Calculated properties

In the lab, Sc0.20Al0.80N (wurtzite, P63mc) shows a band gap of 5.4 eV (film, optical absorption). When ScAl4N5 in R3m, #160 is calculated with HSE06, the computed band gap is 4.20 eV. When HgBeSe2 in I-42d (temperature: 300) is calculated with r²SCAN, the lattice thermal conductivity along c at 300 K by the Boltzmann equation in r2SCAN is 1.42 W/(m K). When In2Se3 (orthorhombic) is measured, the density is 5.67 g/cm³. When In2Se3 (phase not stated) is measured, the cohesive energy is 3.05 eV per atom (heats of formation). When beta-In2Se3 in R-3m, #166 is calculated with r2SCAN+rVV10, the density is 6.09 g/cm³, the energy above competing phases is 14 meV/atom and the cohesive energy is 3.34 eV/atom. In the lab, AgI (P63mc) shows a size of the birefringence of 0.01 (iodyrite, single crystal, at 589 nm) and a refractive index of 2.22 (wurtzite). We ran r2SCAN, of the electrons alone, at long wavelengths on beta-AgI in P63mc and found that its birefringence is 0.013 and its refractive index is 2.142.